First-principles data

Compound & Symmetry & System & Theory & Result & measured \\
\hline
Pb$_{2}$GeSi$_{5}$ & Cm & uniaxial strain ε = -2% along [010] & DFT (PBEsol) & density of states within about 0.2 eV of the Fermi level 0.091 states/eV per atom; energy relative to the unstrained cell 2.781 meV/atom; uniaxial stress, positive in tension -1.839 GPa & - \\
InGaNAs & P3m1 & - & LDA+SOC & density of states within about 0.2 eV of the Fermi level 0.102 states/eV per atom & - \\
LaRhGe3 & I4mm & +2.4% biaxial strain in the (110) plane, other dimensions held & AM05 & density of states within about 0.2 eV of the Fermi level 0.333 states/eV per atom & - \\
CaGa2 & P63/mmc & at 1 GPa & DFT (PBEsol) & density of states within about 0.2 eV of the Fermi level 0.122 states/eV per atom & - \\
GaPbTe & R$\bar{3}$m & -1% isotropic strain within the (0001) plane & rev-vdW-DF2 & density of states within about 0.2 eV of the Fermi level 0.533 states/eV per atom; energy relative to the unstrained cell 1.323 meV/atom; mean in-plane stress, positive in tension -0.609 GPa & - \\
RuCu & P4/mmm & - & MS2 & density of states within about 0.2 eV of the Fermi level 1.286 states/eV per atom; mean Fermi velocity 3.814 10⁵ m/s & - \\
CrPtTe$_{4}$ & P2/m & - & rev-vdW-DF2 & density of states within about 0.2 eV of the Fermi level 0.380 states/eV per atom; spin polarisation near the Fermi level 16.36 %; largest spin moment on one atom 2.818 μB & - \\
MnBi & P6$_{3}$/mmc & -2.25% isotropic strain within the (11$\bar{2}$0) plane & AM05 & density of states within about 0.2 eV of the Fermi level 0.548 states/eV per atom; mean Fermi velocity 4.989 10⁵ m/s; spin polarisation near the Fermi level -0.87 %; largest spin moment on one atom 3.330 μB; energy relative to the unstrained cell 7.911 meV/atom; mean in-plane stress, positive in tension -2.661 GPa & MnBi (P63/mmc): ordered moment = 3.9 μB (for Mn, at 5 K, by neutron diffraction, on a single crystal) \\
η2-AlCu & C2/m & +1.2% biaxial strain in the (100) plane & DFT (PBE) & density of states within about 0.2 eV of the Fermi level 0.220 states/eV per atom; energy relative to the unstrained cell 2.827 meV/atom; mean in-plane stress, positive in tension 2.455 GPa & - \\
TiN & P6$_{3}$/mmc & uniaxial strain ε = -2% along [11$\bar{2}$0] & BLYP & density of states within about 0.2 eV of the Fermi level 0.559 states/eV per atom & - \\
BiFeO$_{3}$ & R3m & - & DFT (PBE) & density of states within about 0.2 eV of the Fermi level 0.564 states/eV per atom; spin polarisation near the Fermi level -58.61 %; largest spin moment on one atom 2.724 μB & BiFeO3 (rhombohedrally distorted perovskite, R3c): ordered moment = 4.11 μB (single crystal, for Fe) \\
L10 PtZn & - & - & PBE+SOC & density of states within about 0.2 eV of the Fermi level 0.231 states/eV per atom; mean Fermi velocity 10.59 10⁵ m/s & - \\
Ir$_{2}$Ni$_{2}$SiGe & P3m1 & - & DFT (PBEsol) & density of states within about 0.2 eV of the Fermi level 0.639 states/eV per atom & - \\
Ag$_{6}$ZnSn & Pmm2 & - & AM05 & density of states within about 0.2 eV of the Fermi level 0.320 states/eV per atom & - \\
Pb2HfSnSe6 & P4/mmm & at 2.5 GPa & DFT (PBE) & density of states within about 0.2 eV of the Fermi level 0.445 states/eV per atom & - \\
rutile WO$_{2}$ & P4$_{2}$/mnm & - & DFT (PBE) & density of states within about 0.2 eV of the Fermi level 0.266 states/eV per atom & - \\